| Crystal | Space group | Case | Method | Remark | Result | experimental value |
|---|---|---|---|---|---|---|
| Ga4Te2SeS | P3m1 | - | LDA | - | elastic stiffness c33 30.03 GPa; elastic stiffness c44 8.89 GPa; polycrystalline Poisson's ratio ν (Hill average) 0.270 | - |
| VO2 | Fm-3m | - | HSE | - | largest on-site spin moment 1.046 μB | - |
| MoWTa | Amm2 | - | MS2 | doubtful: it includes the strain energy of another functional's geometry | formation energy from the elements -0.1 eV per atom | - |
| HfSi | P63/mmc | wurtzite-type initial configuration | GGA-PBE | - | density 7.161 g/cm3; avg. NN distance r_NN 2.623 Å; a-axis length 4.592 Å; cell length c 5.247 Å; shortest Hf nearest-neighbor distance 2.623 Å | HfSi (FeB type, Pnma): density = 10.27 g/cm³ |
| Co3NiSi8 | Pm-3m | - | LDA | - | a-axis length 5.295 Å; density 5.148 g/cm3; avg. NN distance r_NN 2.289 Å | - |
| Sn5CdO6 | Cm | - | PBE+D3(BJ) | - | min. O–1NN distance 2.152 Å; largest O–ligand distance in the first coordination shell 2.336 Å | - |
| CuY2CsS4 | Cmcm | - | r2SCAN+rVV10 | - | volume per atom 24 Å³ per atom | - |
| ScNbO4 | P-4m2 | at 20 GPa | PBE0 | - | calculated VBM–CBM gap 4.0 eV | ScNbO4 (monoclinic wolframite-type, P2/c) at ambient pressure: band gap = 4.8 eV (powder, UV-vis diffuse reflectance) |
| HfSnO4 | Cmmm | - | CHGNet 0.3.0 (machine-learned potential) | - | volume per atom 13 Å³ per atom | - |
| Hf3Zr2C5 | R-3m | -1% uniaxial strain along [0001] | GGA-PBEsol | - | a-axis length 3.283 Å; cell length c 39.71 Å; density 10.46 g/cm3; avg. NN distance r_NN 2.309 Å; min. Zr–1NN distance 2.322 Å; largest Zr–ligand distance in the first coordination shell 2.325 Å | - |
| stranskiite (Zn2CuAs2O8) | - | (010)-plane biaxial strain: +2.25%, cell clamped out of plane | GGA-PBEsol | - | magnetization M 0.1 Bohr magnetons per atom | - |
| Zn5MgO6 | P31m | (10-10)-plane biaxial strain: +2%, cell clamped out of plane | GGA-PBE | - | calculated VBM–CBM gap 1.0 eV | - |
| rock-salt CsCl | - | - | GW (G0W0@PBE) | - | calculated VBM–CBM gap 7.6 eV | CsCl (Pm-3m): band gap = 8.3 eV |
| RuGe | Pm-3m | - | GGA-PBE | - | bulk modulus K 212 GPa | - |
| LaIrSi3 | I4mm | -2.25% biaxial strain in the (110) plane | MACE-MPA-0 (machine-learned potential) | - | lowest ω_opt(Γ) (< 0 if imaginary) 100.6 cm^-1 | - |
| GaCu2ScO4 | P-3m1 | biaxial ε_∥ = +3%, (0001) plane | GGA-PBEsol | - | directional harmonic mean hole mass ⟨1/m_h*⟩⁻¹ 2.870 m_e; E_strained − E_unstrained 14.41 meV atom⁻¹; avg. in-plane stress (+ = tension) 6.512 GPa | - |